Computed values

When Hf$_{3}$Mo$_{3}$C$_{4}$Si$_{2}$ [P$\bar{3}$m1] is calculated with PBE, the average DOS within approximately ±0.4 eV of the Fermi level is 0.464 states/eV per atom. We ran PBE on NbAl$_{5}$ [P6$_{3}$22] (uniaxial [0001] strain of -1.6%) (remark: doubtful: the average over energy may be far from the value at the Fermi level itself, and can even change the other way) and found that its average DOS within approximately ±0.4 eV of the Fermi level is 0.493 states/eV per atom. We ran r2SCAN+rVV10 on RuCoPd$_{2}$Si$_{8}$ [P4mm] and found that its average DOS within approximately ±0.4 eV of the Fermi level is 0.279 states/eV per atom. In experiments on V3O5 (P2/c), the ordered moment is 0.67 μB (for V, 1.5 K, neutron powder diffraction). When high-temperature V3O5 [C2/c] is calculated with LDA, the average DOS within approximately ±0.4 eV of the Fermi level is 0.690 states/eV per atom, the electron spin polarization in an energy window around E$_{F}$ is 69.02 % and the largest on-site spin moment is 1.544 Bohr magnetons. We ran PBE on InAg$_{7}$O$_{4}$ [C2/m] (ε$_{biax}$ = +2.25% in the (001) plane, all other strains zero) (remark: doubtful: the average over energy may be far from the value at the Fermi level itself, and can even change the other way) and found that its average DOS within approximately ±0.4 eV of the Fermi level is 0.071 states/eV per atom. When PtSn$_{2}$ [P31m] is calculated with PBE, the average DOS within approximately ±0.4 eV of the Fermi level is 0.474 states/eV per atom. We ran r²SCAN on TiCo$_{4}$Ni$_{3}$Si$_{4}$ [Pm] and found that its average DOS within approximately ±0.4 eV of the Fermi level is 0.657 states/eV per atom. We ran r2SCAN+rVV10 on GaB$_{5}$N$_{3}$P$_{3}$ [Amm2] (at 1.5 gigapascals) and found that its average DOS within approximately ±0.4 eV of the Fermi level is 0.019 states/eV per atom.